Calculated properties

Se2 Zr1 [P6$_3$mc], 2D sheet, layer count 3 by TASK (remark: doubtful) → valence band maximum below the vacuum level 6.07 eV [experimental value: Se2 Zr1 (P-3m1): ionisation energy 6.12 eV (single crystal, (001) face, photoemission)]
F4 Ir1 (100) [Fdd2], 7.0-Å-thick slab by GGA-PBEsol → valence band maximum below the vacuum level 7.35 eV